Calculated properties

PBEsol+DMFT gives vanadium disulfide (space group R-3m, No. 166) ((0001) in-plane biaxial strain of +0.8%) a largest long-lived d-shell local moment in the paramagnetic state of 0.399 μ_B, a max. d-shell μ_inst of 1.825 μ_B and a quasiparticle mass enhancement of 1.404.
PBEsol gives As1 Ni1 Te1 (space group Pmn21, No. 31) (cell parameters taken from NiAsSe) a density of states within about 0.2 eV of the Fermi energy of 0.456 states/eV per atom.
LDA predicts that Ba2 O6 Pb1 Sn3 (space group P1, No. 1) (remark: doubtful: it includes the strain energy of another functional's geometry) has an energy of mixing ΔE_mix (reference states: BaSn2O3 and BaPb2O3, both in space group C2/c) of -2.994 meV/atom.
HLE17 gives Ge1 Pb1 Pt2 Zr2 (space group R3m, No. 160) a theoretical band gap of 0.72 eV.
r2SCAN+D4 gives Br1 La3 O4 (space group P4/mmm, No. 123) a theoretical band gap of 3.30 eV.
PBEsol predicts that C3 Mo1 W2 (space group Cm, No. 8) has a longitudinal sound speed in the polycrystalline material of 7.575 km/s, a shear sound speed (polycrystalline) of 4.579 km/s and a θD from elastic constants of 693.8 K.
HISS predicts that Cd6 S2 Se3 Te1 (space group P31m, No. 157) has a K0 of 55 GPa.
r2SCAN predicts that Al3 Bi3 Cs1 H3 K2 (space group R3, No. 146) has an average volume per atom of 27.9 Å³ per atom.
SevenNet-l3i5 (machine-learned potential) gives Mo2MnVPt4 (space group Cmmm) a G_VRH of 91.86 GPa, a Young's modulus (Voigt–Reuss–Hill average) of 243.9 GPa, a Poisson's ratio νH in the Hill approximation of 0.328, a longitudinal sound speed in the polycrystalline material of 4.876 km/s, a shear sound speed (polycrystalline) of 2.469 km/s and a θD from elastic constants of 335.2 K.
rev-vdW-DF2 predicts that InGaS2 (space group R3m) (-2% biaxial strain in the (0001) plane) has an average volume per atom of 23.5 Å³ per atom.
vdW-DF3-opt1 gives SnPtS2SeTe (space group P1) (remark: doubtful: the gap is so narrow that the bands may be crossed or inverted) a theoretical band gap of 0.03 eV.
LDA predicts that Zr2Te3SeCl4 (space group Cm) has a theoretical smallest direct gap of 0.957 eV.
HSE06+D3(BJ) gives Hf1 S3 Se1 Sn1 (space group Pm, No. 6) a conduction-band effective mass of 0.36 m_0.
SG4 gives S1 Se3 Sn1 Zn2 (space group Cm, No. 8) an average volume per atom of 24.1 Å³ per atom.
r2SCAN+rVV10+SOC predicts that cesium bifluoride (space group R-3m, No. 166) has an average volume per atom of 22.8 Å³ per atom.
LDA predicts that Au1 O4 Sb1 (space group C2/c, No. 15) has a K0 of 42 GPa.
r2SCAN predicts that ordered Cs2Se0.5S2.5 (space group Cm, No. 8) has an average volume per atom of 35.5 Å³ per atom.
LDA predicts that F6 Ta1 Tl1 (space group R-3m, No. 166) has a lowest zone-center optical phonon frequency (negative if imaginary) of -54.41 cm⁻¹.
r2SCAN predicts that ordered PbSe0.5Te0.5 (space group R-3m, No. 166) ((0001) in-plane biaxial strain of +1.5%) (remark: without LO-TO splitting) has a highest-frequency Γ mode without LO–TO splitting of 136 cm⁻¹.
HSE06 gives Co1 La2 Mn1 Si6 (space group Amm2, No. 38) ((001) in-plane biaxial strain of -0.75%) an average volume per atom of 16.7 Å³ per atom.
MS2 gives ThCr2Si2-type SrRh2As2 ([001] axis strained by +3.6%, remaining dimensions unchanged) a density of states within about 0.2 eV of the Fermi energy of 0.450 states/eV per atom, a total energy per atom referenced to zero strain of 6.881 meV/atom and a uniaxial stress (tension positive) of 3.049 GPa.
PET-OMat-S (machine-learned potential) predicts that niobium indium carbide MAX phase has an average volume per atom of 16.1 Å³ per atom.
PBEsol gives ordered Ge0.5Sn0.5Te0.5Se0.5 (space group Cm, No. 8) (remark: doubtful: the gap is so narrow that the bands may be inverted) a hole effective mass mh* harmonically averaged over directions of 0.340 m_0.
optB88-vdW predicts that Al2 Ir1 Pt1 (space group P4/mmm, No. 123) has a lowest zone-center optical phonon frequency (negative if imaginary) of 32.14 cm⁻¹.
LDA gives TiAs (space group P63/mmc) (at 5 GPa) an average volume per atom of 15.9 Å³ per atom.
HSE06 predicts that H1 Li3 S1 (space group Pm-3m, No. 221) has a theoretical smallest direct gap of 5.804 eV.
r2SCANh gives LiGeNO (space group R3m) a theoretical smallest direct gap of 3.826 eV.
mBEEF gives Sn (space group Pm-3n) an average volume per atom of 26.8 Å³ per atom. Experiment gives Sn (I41/amd) a volume of 27.05 Å³/atom (diffraction).
PBEsol predicts that Mg4SSeTe2 (space group P3m1) has a K0 of 42 GPa.
HSE06 gives In1 Ta3 (space group P4/mmm, No. 123) ((100) in-plane biaxial strain of -2.4%) a theoretical band gap of 0.00 eV.
r2SCAN+D3(BJ)+SOC predicts that Pt1 Sc1 Zn1 (space group Cmcm, No. 63) has an E_f of -1.01 eV per atom.
r2SCAN predicts that Be1 S1 Te1 Zn1 (space group Pm, No. 6) has an average volume per atom of 21.0 Å³ per atom.